Computed values

According to TM, La3Zn2Sn2 [No. 71] has a calculated band gap of 0.0 eV.
According to r²SCAN+D3(BJ)-ATM, YCuHfS4 [Imma] (on the lattice of ScCuHfS4) (remark: doubtful: the gap is so narrow that the bands may be crossed or inverted) has a calculated band gap of 0.1 eV.
According to HSE06, FrAu2CuSe2 [No. 12] has a calculated band gap of 2.2 eV.
According to r²SCAN+SOC, RbKBaSnI6 [No. 146] has a calculated band gap of 2.9 eV.
At the PBEsol level, GeSi2 [No. 164] shows a calculated band gap of 0.4 eV.
According to GAM, Be2STe [No. 122] has a calculated band gap of 2.5 eV.
According to HSE06, ZnLa2 [No. 15] has a calculated band gap of 0.0 eV.
According to HSE06, chalcopyrite BeSiN2 (+2% biaxial strain parallel to (110), zero out-of-plane strain) has a calculated band gap of 4.9 eV.
According to SCAN+rVV10, TaW5Nb2 [No. 139] (keeping the TaW5Mo2 lattice) has a calculated band gap of 0.0 eV.
According to HSE06, Sn2TaNbO7 [Cm] has a calculated band gap of 2.6 eV.
According to LDA, BaAl2S4 [No. 97] has a calculated band gap of 3.6 eV. In experiments on BaAl2S4 (cubic, Pa-3), the band gap is 4.1 eV.
At the HISS level, Sc3Tl2InSe6 [No. 12] shows a calculated band gap of 0.9 eV.
At the HSE06 level, Pd2CdCu3 [No. 123] shows a calculated band gap of 0.0 eV.
According to TPSS, LiScPtSn [No. 216] (+2% (001) biaxial strain) has a calculated band gap of 0.6 eV.
At the HSE06 level, rock-salt PbSe [Fm-3m] shows a calculated band gap of 0.9 eV. As measured, PbSe (Fm-3m) has a band gap of 0.27 eV (powder, diffuse reflectance).
According to HISS, ZrNb2Pd3Zn6 [No. 44] has a calculated band gap of 0.0 eV.
According to vdW-DF2, LaAuCuGa [No. 160] has a calculated band gap of 0.0 eV.
According to PBEsol, SnZr3CGe3 [No. 156] has a calculated band gap of 0.0 eV.
At the HSE06 level, BaSr3O8 [No. 71] shows a calculated band gap of 4.5 eV.
At the HSE06 level, InAl4P4Sb [R3m] (+1.5% uniaxial strain along [11-20]) shows a calculated band gap of 0.8 eV.
At the HSE06+D3(BJ) level, Sn2TiS2Se4 [No. 156] shows a calculated band gap of 0.8 eV.
At the HSE06 level, RaSr2Se3 [P-3m1] (+2% biaxial strain in the (11-20) plane, other dimensions held) shows a calculated band gap of 3.0 eV.
According to HSE06, MgCdTe2 [P-4m2] has a calculated band gap of 2.3 eV.
According to r2SCAN, Mo2SSe2Te [No. 156] has a calculated band gap of 0.0 eV.
At the HSE06 level, Gd3Na2InS6 [No. 12] shows a calculated band gap of 1.7 eV.
At the HSE06 level, V2W2CN [No. 119] (keeping the Ti2W2CN lattice) shows a calculated band gap of 0.0 eV.
According to HSE06, MgWN2 [No. 186] has a calculated band gap of 0.7 eV.
According to HSE03, Zr2CrN [No. 166] has a calculated band gap of 0.0 eV.
According to HISS, BaMgAg2Al [Imm2] has a calculated band gap of 0.0 eV.
According to HSE06, HfAuSn [No. 216] has a calculated band gap of 0.0 eV.
According to HSE06+D3(BJ), CuAlS2 [Pm] (at 0.5 GPa) has a calculated band gap of 2.5 eV. As measured, CuAlS2 (chalcopyrite, I-42d) at ambient pressure has a band gap of 3.5 eV.
According to HSE06, monoclinic Cu2GeS3 [Cc] has a calculated band gap of 1.3 eV. In the lab, it shows a band gap of 1.59 eV (exciton photoluminescence).